According to r²SCAN, tetragonal BaSrMoO4 (space group I4mm, No. 107) has a cell volume per atom of 14.8 A^3/atom.
At the GGA-PBEsol level, CsZrBr3 (space group P63/mmc) shows a cell volume per atom of 31.4 A^3/atom.
At the r2SCAN+D3(BJ) level, monoclinic ThTe2I2 (space group C2/m, No. 12) shows a cell volume per atom of 40.4 A^3/atom. Measurements on it find a volume of 39.44 Å³/atom (diffraction).
According to MACE-MPA-0+D3(BJ) (machine-learned potential), Bi3SbTe6 (space group Cm) has a cell volume per atom of 33.4 A^3/atom.